Sr2PtNi3 [R-3m] / r2SCAN meta-GGA / K_0 97 GPa
FePdCu2 [I-4m2] / HSE06 hybrid DFT / theoretical energy gap 0.00 eV
Ti2Co4ZnAl [P4/mmm] / DFT (PBEsol) / formation enthalpy -0.46 eV per atom
Rh2HgGa [P42/mmc] / SevenNet-0 (machine-learned potential) / elastic constant C44 38.66 GPa / ν (Hill average) 0.431
Ga3B3As4Bi2 [P3m1], uniaxial strain ε = +4.5% along [11-20] / DFT-LDA / theoretical energy gap 0.00 eV
In2STe2 [Imm2] / PET-OMAD-S (machine-learned potential) / formation enthalpy -0.34 eV per atom
Pb3CdSe4 [Amm2] / r2SCAN meta-GGA / median optical transition energy E_med 3.121 eV
UNi2P2 [I4/mmm] / HISS / average DOS within approximately ±0.2 eV of the Fermi level 0.301 states/eV per atom / spin polarization P close to the Fermi level 26.21 % / largest on-site spin moment 2.008 Bohr magnetons
ZnCdO4 [P2_1/c] / r2SCAN meta-GGA / cell volume per atom 11.0 A^3/atom
Ru2Co3Ag3 [Pmm2] / r2SCAN meta-GGA / average DOS within approximately ±0.2 eV of the Fermi level 0.544 states/eV per atom / spin polarization P close to the Fermi level -42.48 % / largest on-site spin moment 2.034 Bohr magnetons
TiAl2 [I4_1/amd], +3% (001) biaxial strain / MEAM (force field) / cell volume per atom 16.9 A^3/atom; vs lab value: unstrained TiAl2 (Cmmm): volume = 16.09 Å³/atom (diffraction)
BaSbAs2 [C2/m], 4 GPa / WC / theoretical energy gap 0.00 eV
Pb3MoO6 [C2/m], -3% biaxial strain in the (001) plane, other dimensions held / HSE06 hybrid DFT / theoretical smallest direct gap 1.868 eV / median optical transition energy E_med 5.877 eV / energy difference ΔE with respect to the unstrained lattice 19.96 meV atom⁻¹ / mean in-plane stress (negative in compression) -6.847 GPa
In5GaP3Sb3 [P3m1] / r2SCAN meta-GGA / cell volume per atom 29.3 A^3/atom
rocksalt CsF / LDA (VWN) / electron effective mass m* 0.39 mₑ
Cs2HI [P4/mbm], +1% biaxial strain in the (001) plane, other dimensions held / DFT (PBEsol) (remark: without LO-TO splitting) / top zone-centre optical mode 606 cm-1
TiNb4C4 [I4/m], uniaxial strain ε = -1% along [110] / DFT (PBEsol) / theoretical energy gap 0.00 eV
Mn3Fe7Pt2Pd2 [P4mm] / SevenNet-l3i5 (machine-learned potential) (remark: not the ground state) / elastic constant C44 79.80 GPa / ν (Hill average) 0.369 / polycrystalline longitudinal sound velocity 5.301 km s⁻¹ / speed of sound (shear waves, polycrystal) 2.413 km s⁻¹ / θ_D from the mean sound velocity 348.7 K
Nb4Mo [R-3m] / PET-OMat-S (machine-learned potential) / formation enthalpy -0.04 eV per atom
Mg2Si [Pnma], at 12 GPa / r2SCAN meta-GGA / average DOS within approximately ±0.4 eV of the Fermi level 0.148 states/eV per atom
AgP3O8 [C2/m] / TPSS / harmonic mean of the directional hole effective masses 5.470 mₑ
RbCaVI2Cl4 [C2], nonmagnetic calculation / DFT (PBEsol) / cell volume per atom 32.8 A^3/atom
Co3Sn2S2 [R-3m], -1.5% biaxial strain in the (10-10) plane / DFT (PBEsol) / cell parameter along the c axis 12.78 Å / ρ_calc 7.714 g/cm³ / mean nearest-neighbour distance 2.265 Å / minimum first-shell distance around Sn 2.605 Å / largest Sn–ligand distance in the first coordination shell 2.777 Å / out-of-plane strain ε_⊥ for the (10-10) orientation 1.213 %; vs lab value: unstrained Co3Sn2S2 (rhombohedral, R-3m): density = 7.23 g/cm³ (calculated from lattice parameters); unstrained Co3Sn2S2 (shandite, R-3m): a = 5.368, c = 13.183 Å (single crystal, hexagonal setting, diffraction)
CTe2 [Pbcn] / HSE06+D3 / largest Te–ligand distance in the first coordination shell 1.896 Å
W4V3 [R-3m] / HSE06 hybrid DFT / average DOS within approximately ±0.2 eV of the Fermi level 0.633 states/eV per atom
CuC6F5 [Cmcm] / PET-MAD-S 1.6+D3(BJ) (machine-learned potential) / formation enthalpy -0.69 eV per atom
Hf5Mn4Fe [P4/mmm] / HISS (remark: doubtful: it relaxed to a cell whose proportions differ from the given one's by over 8%) / cell volume per atom 18.1 A^3/atom
Hf2Fe2RhPdAl2 [P-4m2] / DFT (PBEsol) / formation enthalpy -0.64 eV per atom
CdMg7S6Se2 [P3m1], +3% (0001) biaxial strain / SevenNet-0 (machine-learned potential) / energy difference ΔE with respect to the unstrained lattice 12.38 meV atom⁻¹ / mean in-plane stress (negative in compression) 2.614 GPa
SrBPO5 [P3221], on the lattice of BaBPO5 / DFT (PBEsol) / lowest photon energy hν with α ≥ 10 μm⁻¹ 6.924 eV / R(589 nm) 6.969 % / n(589 nm) 1.717 / extinction coefficient at 589 nm 0.000 / n(193 nm) 2.079 / extinction coefficient at 193 nm 0.030
Zr2Pd2InBi [I-42d] / r2SCAN meta-GGA (remark: doubtful) / electron effective mass m* 0.57 mₑ
TiFePd2 [I4/mmm] / HSEsol / theoretical energy gap 0.00 eV